| compound | space group | method | mean atomic volume [Å3/atom] | measured |
|---|---|---|---|---|
| Si6GeC5 | C2 | DFT-PBEsol | 11.9 | - |
| Cd5Hg3SSeTe6 | P1 | MACE-MPA-0+D3(BJ) (machine-learned potential) | 33.0 | - |
| Al2ZrO5 | Cmcm | DFT-PBEsol | 11.1 | - |
| elemental silicon-II | - | PET-OMat-S (machine-learned potential) | 15.3 | Si (Fd-3m): volume = 20.02 Å³/atom (diffraction) |
| FePdSn3Pb | C2 | SevenNet-0 (machine-learned potential) | 21.5 | - |
| Ge3Si | P-4m2 | PET-OMat-S (machine-learned potential) | 22.9 | - |
| zinc metagermanate | C2/c | SevenNet-l3i5 (machine-learned potential) | 12.5 | - |
| O3-potassium chromium disulfide | - | CHGNet 0.3.0 (machine-learned potential) | 21.0 | volume = 19.99 Å³/atom (diffraction) |
| Ga3PAsSb | P3m1 | SevenNet-l3i5 (machine-learned potential) | 24.5 | - |
| Co2PdPt3Ni2 | Amm2 | PET-OMat-S (machine-learned potential) | 13.3 | - |
| α-quartz silicon(IV) oxide | P3_121 | BKS (force field) | 12.7 | volume = 13.03 Å³/atom (diffraction) |
| calcium dihydride | P4_2/mnm | DFT-PBE | 15.3 | CaH2 (Pnma): volume = 12.23 Å³/atom (293 K, diffraction) |
| AlIn2Ga3As6 | Cm | MACE-MPA-0+D3(BJ) (machine-learned potential) | 24.8 | - |
| PtCu2 | P2_1/m | PET-OMAD-S (machine-learned potential) | 12.7 | - |
| MgZnAsCl | P3m1 | PBE+D3(BJ) | 24.1 | - |
| SbTe | P-3m1 | DFT-PBEsol | 31.1 | - |
| NiAg3 | Pm-3m | DFT-PBEsol | 15.0 | - |
| Ga8P5N3 | I4/mmm | MACE-MPA-0 (machine-learned potential) | 14.2 | - |
| MgCdZn2Se2S2 | Cm | PET-OMat-S (machine-learned potential) | 24.1 | - |
| Ge4SSe3 | Pm | rVV10 | 24.3 | - |
| TiGe2O6 | C2 | DFT-PBEsol | 14.3 | - |
| KIn2Ga | F-43m | DFT-PBEsol | 25.3 | - |
| InGaScAlO6 | Cm | SevenNet-0 (machine-learned potential) | 12.2 | - |
| HfZrV2Te8 | P2/m | PBE+D3(BJ) | 26.0 | - |